Computed values

| Formula | Space group | System | Method | Remark | Highest zone-center phonon [cm⁻¹] | expt. |
|---|---|---|---|---|---|---|
| NaAu2AlF6 | R-3 | - | DFT-r2SCAN | without LO-TO splitting | 557 | - |
| orthorhombic Al$_{4}$As$_{3}$Bi | Amm2 | in the Ga$_{4}$As$_{3}$Bi lattice | DFT-PBEsol | without LO-TO splitting | 362 | - |
| orthorhombic ordered Ga$_{0.25}$Al$_{0.75}$P$_{0.5}$As$_{0.5}$ | Pmm2 | external pressure of 6 GPa | DFT-r2SCAN | without LO-TO splitting | 477 | - |
| tetragonal Sr$_{2}$Ir$_{2}$AlSi | P4mm | - | DFT-r2SCAN | without LO-TO splitting | 356 | - |
| scheelite YNbO$_{4}$ | - | +1.5% axial strain along [001] at fixed cross-section | r2SCAN+D3(BJ) | without LO-TO splitting | 803 | unstrained YNbO4 (M fergusonite (monoclinic), C2/c): highest zone-centre phonon = 815 cm⁻¹ (powder, Raman-active modes only, Raman spectroscopy) |
| rhombohedral BiAlF$_{6}$ | R$\bar{3}$ | external pressure of 4 GPa | DFT-PBEsol | without LO-TO splitting | 584 | - |
| rhombohedral ordered In$_{0.25}$Ga$_{0.75}$P$_{0.5}$Sb$_{0.5}$ | R3m | - | SOGGA | without LO-TO splitting | 355 | - |
| monoclinic Sr$_{2}$P$_{2}$O$_{7}$ | C2/m | shear strain of +2.25% between the [001] and [010] directions | DFT-r2SCAN | without LO-TO splitting | 1103 | - |
| CdZnGe2As4 | I-4 | - | PET-OMat-S (machine-learned potential) | without LO-TO splitting | 251 | - |
| tetragonal ordered MgMnSi$_{0.75}$Ge$_{0.25}$ | I4mm | uniaxial strain ∥ [110]: +1.5% | DFT-PBEsol | not the ground state; without LO-TO splitting | 376 | - |
| tetragonal ZrSe | P4/nmm | in the ZrS lattice | PET-OMat-S (machine-learned potential) | without LO-TO splitting | 242 | - |
| orthorhombic Ta$_{5}$Ru | Cmmm | - | DFT-PBEsol | without LO-TO splitting | 201 | - |
| h-BN | P63/mmc | +3.6% shear strain between [11-20] and [0001] | DFT (LDA) | doubtful: differences from other cells or methods may come from unequal k-meshes, smearings or other settings; without LO-TO splitting | 1378 | unstrained BN (hexagonal, AA' stacking, P63/mmc): highest zone-centre phonon = 1367 cm⁻¹ (infrared spectroscopy) |
| Lu4O | Pm-3m | - | MACE-MPA-0 (machine-learned potential) | without LO-TO splitting | 233 | - |
| CrB-type ScSi | - | external pressure of 7.5 GPa | DFT-HSE06 | without LO-TO splitting | 440 | - |
| monoclinic CaMgK$_{2}$I$_{6}$ | Pm | in the CaMgTl$_{2}$I$_{6}$ lattice | rVV10 | without LO-TO splitting | 226 | - |